Mo2Al in Cmcm, orthorhombic by HSE06 => energy of formation -0.1 eV/atom
PbO2 in C2/m, at 3 GPa by PBEsol => lowest optical phonon at the zone centre (negative if imaginary) 73.95 cm⁻¹
Ni2AuSn in Fm-3m, cubic by LDA => energy of formation -0.2 eV/atom
Ca2Co3Au in R-3m, rhombohedral by PBEsol+DMFT => largest lasting moment of a d shell in the paramagnet 0.952 μB, largest instantaneous moment of a d shell 1.594 μB, mass enhancement of the quasiparticles 3.376
KNaAu2S2 in Amm2, orthorhombic by vdW-DF => mean electron mass 0.67 m_e
CuIn2 in Fm-3m, cubic by PBEsol => bulk modulus 70 GPa
YLa in P-3m1, trigonal by HSE06 => theoretical band gap 0.0 eV; vs experiment: YLa (phase not stated): band gap = 0 eV (a metal, no gap)
Ag3TaTe4 in P-43m, cubic by PET-OMat-S (machine-learned potential) => shear modulus (Hill average) 6.86 GPa, Young's modulus (Hill average) 18.20 GPa, elastic constant C11 30.75 GPa, elastic constant C12 10.79 GPa, elastic constant C44 5.32 GPa, Poisson's ratio (Hill average) 0.326
K2SnBr4 in C2/m, monoclinic by rev-vdW-DF2 (remark: doubtful: it relaxed to a cell whose proportions differ from the given one's by over 8%) => volume 35 Å³/atom
zinc-blende CdTe in F-43m, +4.5% uniaxial strain along [110] by LDA => volume 34 Å³/atom; vs experiment: unstrained CdTe (F-43m): volume = 34.01 Å³/atom (diffraction)
Ti3Se2 in I4/mmm by rVV10 => lowest optical phonon at the zone centre (negative if imaginary) 80.49 cm⁻¹
Ca2SrI6 in P-62m by r2SCAN => energy of formation -1.9 eV/atom
CuGaSiO4 in Imma by MACE-MPA-0 (machine-learned potential) => bulk modulus 140 GPa
ZnBeSe2 in I-42d by r2SCAN => mean electronic relative permittivity 5.997, long-wavelength refractive index (mean over directions) 2.449, birefringence (extraordinary less ordinary index) -0.032
Cu2CdSnS2Te2 in Fmm2, orthorhombic by r2SCAN => volume 25 Å³/atom
CaAg3Ga2 in Cmmm, orthorhombic, -2% biaxial strain in the (001) plane by r2SCAN-L => density of states within about 0.2 eV of the Fermi level 0.330 states/eV per atom, mean in-plane stress, positive in tension -3.005 GPa
Sb2Se2Te in R-3m, rhombohedral by PBEsol+D3(BJ) (remark: without LO-TO splitting) => top optical phonon 197 cm-1
IrRu2 in I4/mmm, tetragonal by MS0 => density of states within about 0.2 eV of the Fermi level 0.891 states/eV per atom, mean Fermi velocity 6.185 10⁵ m/s
RhSn2 in I4/mcm, +1% biaxial strain in the (110) plane by r2SCAN => lowest optical phonon at the zone centre (negative if imaginary) 89.17 cm⁻¹
CsLiCdTe2 in I-4m2 by rSCAN => theoretical band gap 2.0 eV
BeZn3Te4 in P-43m, cubic, -1.5% biaxial strain in the (001) plane by TM => volume 26 Å³/atom
ScTi2PdN in I4/mcm, tetragonal by SevenNet-0 (machine-learned potential) => energy of formation -1.1 eV/atom
SnO in Pca21, at 2 GPa by r2SCAN+rVV10 (remark: without LO-TO splitting) => top optical phonon 540 cm-1
AgCuPS4 in I-4, tetragonal, -1.5% biaxial strain in the (001) plane by r2SCAN => strain normal to the (001) plane 2.282 %
HfSn2S6 in P-3m1, trigonal by rVV10 => lowest optical phonon at the zone centre (negative if imaginary) 20.60 cm⁻¹
strontium indate in C2, monoclinic by r2SCAN => lowest optical phonon at the zone centre (negative if imaginary) 89.54 cm⁻¹, mean electronic relative permittivity 4.034, long-wavelength refractive index (mean over directions) 2.008
Ga2TeS in R3m, rhombohedral by PBEsol+D3(BJ) => hole mass (harmonic mean over directions) 0.385 m_e
BaMgZnGa2 in I-4m2, tetragonal, +2% uniaxial strain along [110], other dimensions held by PBEsol (remark: without LO-TO splitting) => top optical phonon 229 cm-1
Na2Bi2O2SSe in P4mm, tetragonal, +1.5% uniaxial strain along [001] by PBEsol => mean electronic relative permittivity 8.266, long-wavelength refractive index (mean over directions) 2.875, lowest optical phonon at the zone centre (negative if imaginary) 13.69 cm⁻¹
Hg6SSe5 in P3m1, trigonal by PBEsol => volume 28 Å³/atom
1T-hafnium disulfide in P-3m1, trigonal, +4.5% shear strain between [1-100] and [11-20] by HSE06+D3(BJ) => theoretical band gap 1.8 eV; vs experiment: unstrained HfS2 (P-3m1): band gap = 2.0 eV (indirect)
In6GaP3As4 in R3m, rhombohedral by PET-OMat-S (machine-learned potential) => lowest optical phonon at the zone centre (negative if imaginary) 26.84 cm⁻¹